Calculated properties

We ran PET-OMat-S (machine-learned potential) on In7P6As (space group R3m) (+1.6% biaxial strain in the (0001) plane) and found that its E_strained − E_unstrained is 5.179 meV/atom and its average in-plane normal stress (+ tensile, − compressive) is 1.882 GPa. We ran DFT (PBE) on ordered NbAs0.25P0.75 (space group C2) (remark: doubtful) and found that its electronic DOS in a window of about ±0.2 eV centered on the Fermi energy is 0.129 states/eV per atom. We ran DFT (PBEsol) on Ta2AgLaO7 (space group I-4m2) and found that its volume per atom is 14.5 Å³/atom. We ran MACE-MPA-0 (machine-learned potential) on Pd5Ti (space group F-43m) and found that its volume per atom is 16.4 Å³/atom. When Hf2S3O (space group P2_1) is calculated with HSE06@PBE, the calculated lowest direct bandgap is 2.592 eV. We ran GFN1-xTB (tight binding) on ordered Ge0.5Si2.5N4 (space group Pm) ((010) in-plane biaxial strain of +2.4%) and found that its volume per atom is 12.0 Å³/atom. When ZnNi2O4 (space group Imma) (-1.5% uniaxial strain along [100]) is calculated with DFT (PBEsol), the volume per atom is 9.7 Å³/atom. When YCl (space group Pm-3m) is calculated with r2SCAN+D3(BJ), the volume per atom is 20.2 Å³/atom. We ran DFT-LDA on TiP (space group P6_3/mmc) and found that its electronic DOS in a window of about ±0.4 eV centered on the Fermi energy is 0.845 states/eV per atom and its largest single-site spin moment (m_max) is 0.000 Bohr magnetons. When Sn2CuAu (space group P3m1) is calculated with optB88-vdW (remark: doubtful: it includes the strain energy of another functional's geometry), the ΔHf is -0.10 eV per atom. We ran DFT (PBEsol) on ordered CdSe0.625Te0.375 (space group P3m1) ((0001) in-plane biaxial strain of -3%) (remark: doubtful) and found that its E_strained − E_unstrained is 14.13 meV/atom. We ran PET-MAD-S 1.6 (machine-learned potential) on Y4LaN5 (space group R-3m) and found that its min. optical phonon freq. at Γ (imag. as negative) is 71.90 cm⁻¹. When BC8 Si is calculated with PET-OMat-S (machine-learned potential), the volume per atom is 18.4 Å³/atom. Experiment gives it a volume of 18.26 Å³/atom (diffraction). We ran DFT (PBE) on WHfN2 (space group P-6m2) and found that its min. optical phonon freq. at Γ (imag. as negative) is 93.76 cm⁻¹. We ran DFT (PBEsol) on Na3Y3Se5S (space group Cm) (at 2 GPa) and found that its min. optical phonon freq. at Γ (imag. as negative) is 80.97 cm⁻¹, its average high-frequency dielectric constant is 6.258 and its static refractive index n(0) averaged over directions is 2.502. We ran r2SCAN0 on ordered GaP0.5Sb0.5 (space group P-4m2) and found that its calculated lowest direct bandgap is 1.787 eV.